Crystal  Space group  System  observed  Functional  Remark  Result
Pt  Fm-3m  -  volume 15.09 Å³/atom (diffraction)  DFT-PBE  -  volume 15.5 Å3/atom
GeSi<sub>2</sub>O<sub>6</sub>  #5  +2% biaxial strain in the (001) plane, other dimensions held  -  DFT-PBEsol  -  mean nearest-neighbour distance 1.640 Å; minimum first-shell distance around Ge 1.741 Å; longest Ge bond length in the first coordination shell 1.743 Å
PbSi<sub>5</sub>C<sub>5</sub>Sn  #156  -  -  rev-vdW-DF2  -  lattice parameter along the a axis 3.120 Å; c 19.46 Å; density 5.327 g/cm³; mean nearest-neighbour distance 2.007 Å; minimum first-shell distance around Sn 2.251 Å; longest Sn bond length in the first coordination shell 2.251 Å
face-centered cubic copper  -  -  volume 11.81 Å³/atom (diffraction)  DFT-r2SCAN  -  volume 11.5 Å3/atom
r-BN  R3m  -  optical gap 5.95 eV (3-layer polytype, 8 K, micro-photoluminescence)  LAK  -  calculated band gap 4.80 eV
W<sub>4</sub>Mo<sub>3</sub>N<sub>7</sub>  #187  -  -  DFT-r2SCAN  -  volume 10.2 Å3/atom
Mo<sub>3</sub>Fe<sub>3</sub>Sn<sub>2</sub>  #38  -  -  AM05  -  electronic density of states near the Fermi level (within about 0.2 eV) 0.664 states/eV per atom; spin polarization around the Fermi energy -2.02 %; maximum spin magnetic moment on a single atom 2.286 Bohr magnetons
AlBP<sub>2</sub>  #187  -  -  rVV10  -  density 1.937 g/cm³; mean nearest-neighbour distance 2.108 Å; lattice parameter along the a axis 3.651 Å; c 7.409 Å; mean distance d<sub>avg</sub> of the 3 nearest atoms from the Al site 2.108 Å
AuCuSn<sub>8</sub>  #21  +1.6% uniaxial strain along [010], other dimensions held  -  vdW-DF-cx  -  strain-induced change in total energy 1.516 meV atom⁻¹; longitudinal stress in uniaxial tension (+) or compression (−) 1.191 GPa
ordered Ga<sub>0.5</sub>Al<sub>0.5</sub>As  #156  +1.2% biaxial strain in the (0001) plane  -  DFT-PBE  doubtful  static dielectric constant ε<sub>0</sub> 14.8
beta-quartz silicon(IV) oxide  -  -2% biaxial strain in the (11-20) plane  -  DFT-r2SCAN  doubtful  harmonic mean of the directional hole effective masses 2.435 m_0; strain-induced change in total energy 8.075 meV atom⁻¹
Y<sub>2</sub>Sc<sub>5</sub>GaN<sub>8</sub>  #21  -  -  PET-OMat-S (machine-learned potential)  -  E<sub>f</sub> -1.60 eV/atom